DFT results

PBE0 gives monoclinic copper germanium sulfide a band gap by PBE0 of 1.88 eV. Experiment gives it a band gap of 1.65 eV (powder, 295 K, quantum-efficiency edge).

PBE0 predicts that orthorhombic gadolinium scandate has a band gap by PBE0 of 6.95 eV.

PBE0 gives LiNbO3-type ZnSnO3 (space group R3c) a band gap by PBE0 of 3.83 eV. Experiment gives ZnSnO3 (R3c) a band gap of 3.4 eV.